Compound  Symmetry  System  Theory  Remark  Result  measured
ZnGa2ZrN4  #82  -  r²SCAN+D3(BJ)  -  lowest zone-center optical phonon frequency (negative if imaginary) 170.3 cm^-1; mean electronic dielectric constant ε∞ 6.207; polarization-averaged long-wavelength refractive index 2.491; double refraction (ne − no) -0.047  -
Ba2SnS4  P21/m  -  GGA-PBEsol  -  cell volume per atom 28.6 Å³/atom  Ba2SnS4 (Pna21): volume 29.54 Å³/atom (diffraction)
KC  P-62m  -  GGA-PBEsol  -  εs 8.3  -
RbSrCO3F  P-6m2  -  vdW-DF3-opt2  -  calculated direct gap Eg,dir 3.942 eV  -
Cu2ZnIn2Se2S3  Cm  -  r²SCAN  -  maximum phonon frequency at Γ (simulation cell) 331.0 cm^-1; energy relative to the composition-weighted average of Cu2ZnIn2S5 and Cu2ZnIn2Se5 in their Cm forms 3.438 meV per atom  -
KLiMgSe2  #119  -  MACE-MPA-0+D3(BJ) (machine-learned potential)  -  lowest zone-center optical phonon frequency (negative if imaginary) 64.09 cm^-1  -
Hf3Zn2In  P4/mmm  +0.5% uniaxial strain along [001]  HSE  -  cell volume per atom 19.3 Å³/atom  -
SrAgGaGe2  #119  -  HSE  -  lowest zone-center optical phonon frequency (negative if imaginary) -54.46 cm^-1  -
γ-CsPbI3  #62  +0.5% (001) biaxial strain  HSE  -  length of lattice vector a 10.85 Å; b-axis length 4.886 Å; unit cell dimension c 18.02 Å; density ρ 5.012 g/cc; average nearest-neighbor distance ⟨dNN⟩ 3.343 Å; shortest bond length from Cs to its first coordination sphere 3.971 Å  CsPbI3 (Pnma): a = 10.434, b = 4.79, c = 17.761 Å (293 K, diffraction, on the paper's own axes)
rutile SnO2  -  -  ωB97X  -  calculated electronic band gap 7.82 eV  band gap 3.7 eV (n-type)
ordered MgS0.2Se0.2Te0.6  #160  -1.6% axial strain in the [0001] direction  r²SCAN  -  strain energy 1.406 meV per atom; uniaxial stress (+ tensile, − compressive) -0.933 GPa  -
rock-salt GaN  -  (110) in-plane biaxial strain of +4.5%, no out-of-plane cell relaxation  DFT-LDA  without LO-TO splitting  highest phonon wavenumber at q = 0 (without LO–TO splitting) 164 cm^-1  unstrained GaN (F-43m): highest zone-centre phonon 552 cm⁻¹